Calculated properties

Ag5Cu4 (space group P31m) / r²SCAN / cell volume per atom 14.9 A^3/atom
Sc3Ru2Co (space group P4/mmm) / MACE-MPA-0 (machine-learned potential) / cell volume per atom 16.2 A^3/atom
anti-rutile Ti2N / GGA-PBEsol / cell volume per atom 12.0 A^3/atom; vs observed: volume = 12.37 Å³/atom (diffraction)
Cu2C2N2TeS (space group Pm) / HSE / cell volume per atom 21.0 A^3/atom
AgCuAsO4 (space group I-4) / r²SCAN / cell volume per atom 13.5 A^3/atom
TiTa2Mo (space group Immm) / r²SCAN / cell volume per atom 17.1 A^3/atom
NaNpCO5 (space group Pmn2_1) / GGA-PBEsol / cell volume per atom 14.4 A^3/atom; vs observed: volume = 14.16 Å³/atom (diffraction)
Cu3Co2Pt4 (space group C2/m) / MACE-MPA-0 (machine-learned potential) / cell volume per atom 13.5 A^3/atom
NiPt3S4 (space group Fmmm) / r²SCAN / cell volume per atom 17.9 A^3/atom
W6P5N (space group P-62m) / r²SCAN / cell volume per atom 13.8 A^3/atom
Cu4Zn2TiGeS8 (space group Pm) / HSE / cell volume per atom 19.1 A^3/atom
Cu3AgGe4P4S4 (space group R3m) / r²SCAN / cell volume per atom 19.4 A^3/atom